Simulation summary

rock-salt CaO in Fm3̄m, biaxial ε∥ = -1%, (110) plane | DFT-r2SCAN | mean atomic volume 14 Å³/atom [lab value: unstrained CaO (Fm-3m): volume 13.97 Å³/atom (293 K, diffraction)]
V in Im-3m, -0.75% uniaxial strain along [111] | TASK | ⟨vF⟩ 4.343 10⁵ m/s | Drude plasma energy ħω_p averaged over directions 8.381 eV | ħω_p,ab 8.384 eV | Drude plasma frequency for light polarized along c 8.377 eV | ρ × λ (directional average) 3.545 10⁻¹⁶ Ω m² | in-plane ρλ product 3.537 10⁻¹⁶ Ω m² [lab value: unstrained V (Im-3m): plasma energy 5.29 eV (from infrared Drude fit, optical), plasma energy 5.16 eV (Drude fit by eye to infrared optical constants), plasma energy 5.2 eV]
Ti₃Rh in Fm3̄m | DFT (LDA) (remark: not the ground state) | mean atomic volume 15 Å³/atom
BaAgGa3 in I4mm, +2.4% biaxial strain in the (001) plane, other dimensions held | DFT-r2SCAN (remark: without LO-TO splitting) | highest-frequency Γ mode without LO–TO splitting 153 cm⁻¹
Ta₃N₂S in P6₃/mmc | DFT-PBEsol (remark: without LO-TO splitting) | highest-frequency Γ mode without LO–TO splitting 552 cm⁻¹
Mg₂Pb₃S₃Se₂ in R3̄m, biaxial ε∥ = +2%, (101̄0) plane | HISS (remark: without LO-TO splitting) | highest-frequency Γ mode without LO–TO splitting 312 cm⁻¹
SiSnGe₂O₈ in Imm2 | optB88-vdW | calculated energy band gap 2.0 eV
TiPtSi in F4̄3m, at 6 GPa | DFT-PBEsol | mean atomic volume 16 Å³/atom